First-principles data

HgBr2 (space group P42/nmc), -2% biaxial strain in the (001) plane by r²SCAN+D3(BJ) => energy difference ΔE with respect to the unstrained lattice 1.400 meV/atom, average in-plane stress (tensile positive) -0.337 GPa
iridium platinum nickel silicide IrPt2NiSi4 (space group Pm), ε_biax = -3% in the (001) plane by PET-OMat-S (machine-learned potential) => energy difference ΔE with respect to the unstrained lattice 26.70 meV/atom, average in-plane stress (tensile positive) -10.22 GPa
NiPS3 (space group C2/m), +1% biaxial strain in the (001) plane by r²SCAN+rVV10 (remark: doubtful) => conduction-band effective mass 1.79 m_e
Fe6GaSb (space group P-6m2), spins alternating (0001) planes by r2SCAN => density of states within about 0.2 eV of the Fermi energy 0.801 states/eV per atom, spin polarization near EF -16.80 %, highest spin moment of any atom 2.657 Bohr magnetons
SiO2 (space group C222_1), uniaxial strain ε = +3% along [001] by LAK => volume per atom 15.1 A^3/atom [lab value: unstrained SiO2 (C2221): volume = 15.08 Å³/atom (diffraction)]
barium zirconium oxide BaZrO3 (space group I4/mcm), under uniaxial strain of -1.5% in the [001] direction, other dimensions fixed by r2SCAN (remark: doubtful) => hole effective mass (harmonic mean over directions) 1.336 m_e
barium magnesium germanide BaMgGe (space group P4/nmm) by PBE => volume per atom 29.1 A^3/atom [lab value: volume = 28.42 Å³/atom (diffraction)]
Rb2KFeF6 (space group Fm-3m) by PBE => highest spin moment of any atom 4.180 Bohr magnetons
FeSi-type RuSi (space group P213) by r2SCAN => volume per atom 13.1 A^3/atom
indium gallium aluminum phosphide InGaAl2P4 (space group Cm) by HSE06@PBE => calculated bandgap energy 2.16 eV
Ga2AlAs2Sb (space group I-4m2), +0.5% biaxial strain in the (001) plane by PET-MAD-S 1.6 (machine-learned potential) => lowest zone-center optical phonon frequency (negative if imaginary) 69.78 cm^-1
anti-CdCl2-type Cs2O, ε_biax = -2.25% in the (0001) plane by revPBE+D3(BJ) => calculated Eg (direct) 1.696 eV [lab value: unstrained Cs2O (R-3m): smallest direct gap = 2.2 eV (powder, 4.2 K, optical absorption)]
Cd3Zn2S3Se2 (space group Cm), +2.25% uniaxial strain along [001] by Stillinger-Weber (force field) => energy difference ΔE with respect to the unstrained lattice 3.724 meV/atom, axial stress under uniaxial loading (tensile positive) 2.212 GPa
Co-Pd compound Co2Pd (space group P-3m1), under uniaxial strain of +1.5% in the [0001] direction, other dimensions fixed by LDA => density of states within about 0.2 eV of the Fermi energy 0.938 states/eV per atom, mean carrier speed at the Fermi energy 3.552 10⁵ m/s, spin polarization near EF -59.72 %, highest spin moment of any atom 1.790 Bohr magnetons
Fe-Co compound Fe5Co2 (space group Fmmm), ε_biax = +0.8% in the (001) plane by PBEsol => net spin moment 2.24 μB per atom
barium lead titanium oxide BaPbTi2O6 (space group I4mm) by SevenNet-0 (machine-learned potential) => volume per atom 14.5 A^3/atom
magnesium copper sulfide MgCu5S6 (space group Cm) by PET-OMat-S (machine-learned potential) => volume per atom 18.5 A^3/atom
delta′-NbN (space group P6_3/mmc), ε_biax = -1% in the (0001) plane by r2SCAN => volume per atom 10.5 A^3/atom [lab value: unstrained NbN (P63/mmc): volume = 10.55 Å³/atom (diffraction)]
ordered AlSe0.75S0.25 (space group P3m1) by PET-OMAD-S+D3(BJ) (machine-learned potential) => volume per atom 22.5 A^3/atom
titanium bismuth ruthenium oxide TiBiRu2O6 (space group R3) by PET-OMat-S (machine-learned potential) => lowest zone-center optical phonon frequency (negative if imaginary) 93.16 cm^-1
WMoSe3Te, nanosheet, in-plane uniaxial ε = +1.5%, ⊥ shortest lattice translation, other dimensions kept constant by r2SCAN => calculated bandgap energy 1.34 eV
Co5Ni3SiGe3 (space group P3m1) by PBEsol => formation energy -0.30 eV/atom
Mn2SeTe (space group P4/mmm) by PBE (remark: not the ground state; without LO-TO splitting) => top zone-centre optical mode 189 cm^-1
WMoS2Se2 (space group P-6m2), uniaxial strain ε = -1% along [1-100] by PBE+D3(BJ) (remark: doubtful) => ⟨ε∞⟩ 13.04
ZrNbN2 (space group P3m1), +0.75% shear strain between [1-100] and [0001] by LDA => nearest-neighbor distance averaged over all atoms 2.024 Å, smallest first-neighbour distance of nitrogen 1.978 Å, longest N–X distance (X = first-shell neighbor) 2.119 Å
Al5InP4As2 (space group Cm) by PBE0@PBE => calculated bandgap energy 3.05 eV
ordered Ba0.5Ca0.5Al4 (space group C2/m) by PBE => mean Ca-site bond distance (CN = 16) 3.510 Å
Ni-Cu-Al compound NiCuAl3 (space group P3m1) by revPBE => density of states within about 0.2 eV of the Fermi energy 0.199 states/eV per atom
In3PAs2 (space group Imm2) by LDA => lowest zone-center optical phonon frequency (negative if imaginary) 52.63 cm^-1
K2Hg3Ge2S8 (space group C2), +1.5% uniaxial strain along [100] by PBEsol => lattice constant a 9.761 Å, b 8.267 Å, unit cell dimension c 9.649 Å, ρ 4.627 g/cc, nearest-neighbor distance averaged over all atoms 2.387 Å, smallest first-neighbour distance of sulfur 2.181 Å [lab value: K2Hg3Ge2S8 (C2): a = 9.595, b = 8.361, c = 9.664 Å (single crystal, 293 K, single-crystal X-ray diffraction, on the paper's own axes); unstrained K2Hg3Ge2S8 (α, orthorhombic, Aea2): density = 4.674 g/cm³ (from X-ray cell)]
W2CrMoO12 (space group Imm2), at 16 GPa by PBEsol => calculated Eg (direct) 0.219 eV
hafnium molybdenum nitride HfMoN2 (space group P-6m2) by PET-MAD-S 1.6 (machine-learned potential) => second-order elastic constant C44 149.5 GPa, Voigt-Reuss-Hill Poisson ratio ν_VRH 0.231, polycrystalline P-wave velocity 6.127 km s⁻¹, aggregate shear-wave velocity VS 3.622 km s⁻¹, Debye temperature derived from elastic moduli 543.8 K